DFT results

DFT-LDA run on tetragonal RbGaH4 [I-4m2], [001]–[110] shear strain: +3% finished: mean electron effective mass = 0.35 m_e
r2SCAN meta-GGA run on monoclinic ordered Sn0.25Si0.75O2 [C2] finished: mean electron effective mass = 0.74 m_e
DFT-LDA run on monoclinic ordered Sn0.75Ge0.25O [Cm] finished: mean electron effective mass = 0.32 m_e
RPBE run on trigonal MgZn2O3 [P3m1] finished: mean electron effective mass = 0.22 m_e
DFT (PBE) run on triclinic Li3Te4VO12 [P1] (remark: doubtful) finished: mean electron effective mass = 5.49 m_e
TPSS run on rhombohedral AgAu3O2 [R-3m], (0001) biaxial strain, ε∥ = +1.5%, ε⊥ = 0 finished: mean electron effective mass = 0.83 m_e
r2SCAN meta-GGA run on SnSi5 [P21/m], +2% biaxial strain in the (001) plane finished: mean electron effective mass = 0.32 m_e
r2SCAN meta-GGA run on germanium monoxide, sheet finished: mean electron effective mass = 0.63 m_e
DFT-LDA run on monoclinic Ga4Te2SeS [Cm] finished: mean electron effective mass = 0.30 m_e
SCAN run on cubic silica [P2_13] finished: mean electron effective mass = 0.53 m_e; vs lab value: SiO2 (amorphous): electron mass 0.5 m_e (film, tunnelling effective mass, thermally grown thin oxide, Fowler-Nordheim tunnelling)
r²SCAN+rVV10 run on tetragonal Sc2TaVO8 [I-4], (001) in-plane biaxial strain of +3% finished: mean electron effective mass = 4.01 m_e
r²SCAN+rVV10 run on trigonal YGa2N3 [P-3m1] finished: mean electron effective mass = 0.34 m_e
SCAN run on orthorhombic Li2CdSiO4 [C222_1], +1.5% uniaxial deformation along [001] finished: mean electron effective mass = 0.48 m_e
optB86b-vdW run on tetragonal Ca4NSbBr2 [I-4m2] finished: mean electron effective mass = 0.42 m_e
GLLB-SC run on orthorhombic Ga3AlPAs3 [Amm2], +0.8% uniaxial deformation along [010] finished: mean electron effective mass = 0.08 m_e
TPSS run on trigonal Al3As2P [P3m1] finished: mean electron effective mass = 0.32 m_e
DFT-LDA run on orthorhombic AlB4P5 [Fmm2] (remark: doubtful: the gap is so narrow that the bands may be inverted) finished: mean electron effective mass = 0.46 m_e
vdW-DF2 run on cubic RbKMg2F6 [Fm-3m] finished: mean electron effective mass = 0.50 m_e
DFT (PBEsol) run on rhombohedral Zn2SnGeO6 [R3], (10-10) in-plane biaxial strain of -0.8% finished: mean electron effective mass = 0.20 m_e
DFT (PBEsol) run on rhombohedral Ga2Al3P2As3 [R3m], +3% uniaxial deformation along [1-100], cell otherwise fixed finished: mean electron effective mass = 0.12 m_e
DFT-LDA run on monoclinic ordered Mo0.5W0.5Te2 [C2/m], +1.2% uniaxial deformation along [010] (remark: doubtful) finished: mean electron effective mass = 0.50 m_e
SCAN run on MgCd2S3 [Imm2] finished: mean electron effective mass = 0.21 m_e
GLLB-SC run on tetragonal ordered Ge0.5Si0.5C [P-4m2] finished: mean electron effective mass = 0.31 m_e
DFT (PBE) run on tetragonal SrAl2HfO6 [P4/mmm] finished: mean electron effective mass = 0.58 m_e
DFT (PBEsol) run on rhombohedral Zn3InGaO6 [R3m] finished: mean electron effective mass = 0.18 m_e; vs lab value: Zn3InGaO6 (R-3m): electron mass 0.2 m_e (Seebeck coefficient against carrier density)
r²SCAN+D3(BJ) run on beta-zirconium nitride chloride, (0001) biaxial strain, ε∥ = -4.5%, ε⊥ = 0 finished: mean electron effective mass = 0.70 m_e
r2SCAN meta-GGA run on orthorhombic Sr2BiTaO6 [Pmm2], 6 GPa (remark: doubtful) finished: mean electron effective mass = 1.30 m_e
PBE+D3 run on gallium arsenide (remark: doubtful: the gap is so narrow that the bands may be inverted) finished: mean electron effective mass = 0.02 m_e; vs lab value: electron mass 0.067 m_e (zinc blende, literature value)
DFT (PBEsol) run on rhombohedral lithium hexafluorophosphate [R-3], (0001) in-plane biaxial strain of +1% finished: mean electron effective mass = 0.82 m_e
rev-vdW-DF2 run on MoSeTe [P63mc], at 2 GPa finished: mean electron effective mass = 0.50 m_e
DFT (PBE) run on monoclinic Rb2K2Se3S3 [Cm] finished: mean electron effective mass = 0.53 m_e
DFT (PBE) run on Pt3SSe5, sheet, on the lattice of Sn3SSe5 finished: mean electron effective mass = 0.32 m_e